Computed values

rhombohedral ordered YSc0.5Ga0.5N2 (R-3m) | PBE (remark: without LO-TO splitting) | highest zone-center phonon: 589 cm⁻¹
Pb2Se2VO8Cl (P21), at 4 GPa | PET-OMat-S (machine-learned potential) | volume: 15.2 Å³ per atom; vs observed: Pb2Se2VO8Cl (P21) at ambient pressure: volume = 15.75 Å³/atom (293 K, diffraction)
orthorhombic In2AlP2As (Imm2) | GLLB-SC | electron effective mass: 0.11 electron masses
HfS2, isolated sheet, +2% uniaxial strain along a shortest lattice vector | PBEsol | energy relative to the unstrained cell: 3.508 meV/atom | uniaxial stress, positive in tension: 1.545 N/m
orthorhombic AlPS4 (I222) | r²SCAN+D3(BJ) | calculated band gap: 2.62 eV
Ti4H5 (P-42m), -1.5% biaxial strain in the (001) plane | CHGNet 0.3.0 (machine-learned potential) | energy relative to the unstrained cell: 0.582 meV/atom | mean in-plane stress, positive in tension: -0.825 GPa
delta′-NbN | AM05 (remark: doubtful) | mean Fermi velocity: 4.798 10⁵ m/s
zinc blende SnS | LDA | energy relative to the Cmcm structure: 402.1 meV/atom